Task: estimate the PET-OMAD-S (machine-learned potential) result for Ga3AsSb2 [Imm2] (uniaxial strain ∥ [100]: -2.4%, transverse dimensions constant).
Answer: lowest optical phonon at the zone centre (negative if imaginary) 54.06 cm⁻¹

Q: What does PBEsol give for a freestanding sheet of FeTe?
A: The largest spin moment on one atom is 1.911 μB.

Task: estimate the r2SCAN result for RuCoSi4 [R-3m] (at 3 GPa).
Answer: volume 13 Å³ per atom

Task: estimate the r2SCAN result for NiCu2 [Fm-3m] (remark: doubtful: it includes the strain energy of another functional's geometry).
Answer: formation energy 0.5 eV per atom

Task: estimate the TPSS result for NiPtSe2 [P-3m1] (remark: doubtful: it includes the strain energy of another functional's geometry).
Answer: formation energy -0.1 eV per atom

Q: What does PET-OMAD-S (machine-learned potential) give for CdHgZnS3 [Imm2]?
A: The formation energy is -0.5 eV per atom.

Task: estimate the PBEsol result for YBiSbO4Br [I4/mmm] (+1.5% biaxial strain in the (001) plane).
Answer: energy relative to the unstrained cell 5.563 meV/atom and mean in-plane stress, positive in tension 3.583 GPa

Q: What does GFN1-xTB (tight binding) give for zinc blende AlAs ((001) plane strained biaxially by -1%)?
A: The volume is 22 Å³ per atom.
Experimentally, unstrained AlAs (F-43m) has a volume of 22.67 Å³/atom (diffraction).